DFT results

formula  symmetry  system  functional  volume [Å³ per atom]  experiment
SrCu2GeS4  I-42m, tetragonal  -  r2SCAN+rVV10  20.0  SrCu2GeS4 (P32): volume 20.81 Å³/atom (diffraction)
Ag2HgSnTe4  I-4, tetragonal  -  r2SCAN+rVV10  33.3  -
Cu3Ni4ZrO12  Im-3  -  r2SCAN  9.1  -
TiGeSi  Fdd2, orthorhombic  -  r2SCAN  14.9  -
FeTe8S7O32  P1, triclinic  -  r2SCAN  15.3  -
Rh2Zn2B  Cmcm, orthorhombic  -  r2SCAN  12.3  -
V3Pd5  Pbam, orthorhombic  -  r2SCAN  14.6  -
K2Pt3SnSe6  R-3m, rhombohedral  -  r2SCAN+rVV10  25.6  -
chalcopyrite copper aluminium ditelluride  -  -  HSE06+D3  26.3  -
PbAs2O4 (lead metaarsenite)  P21/c, monoclinic  -  r2SCAN  17.4  volume 16.76 Å³/atom (diffraction)
brannerite-type manganese(II) metavanadate  C2/m, monoclinic  -  r2SCAN  11.2  volume 11.39 Å³/atom (diffraction)
Be35AuO36  P3m1, trigonal  -  r2SCAN  7.1  -
ZnCo16Ge7O32  Cm, monoclinic  -  HSE06  10.3  -
Na2ThSe3  C2/m, monoclinic  -  r2SCAN+rVV10  26.9  -
CoTh3Te2  Cmcm, orthorhombic  -  r2SCAN  26.7  -
Pb6SiO8  F-43m  -  r2SCAN  20.1  -
Sr2Au2Hg  P4/mbm, tetragonal  -  r2SCAN+rVV10  27.3  -
Y8Al7SbO24  P-1, triclinic  no spin  r2SCAN0  10.6  -
Tl2ThSe3  P21/m, monoclinic  -  r2SCAN+rVV10  31.9  -
ZrGeTe  P4/nmm, tetragonal  -  PBEsol  21.1  volume 21.42 Å³/atom (diffraction)
Be7Cd8ZnSi16As32  I-4, tetragonal  -  r2SCANh  21.4  -
Ca8Zn7BeO16  Cm, monoclinic  -  r2SCANh  11.6  -
TiP4O12  Pbcn, orthorhombic  -  r2SCAN  13.9  -
Sc3AlO6  R-3, rhombohedral  -  r2SCAN+rVV10  10.9  -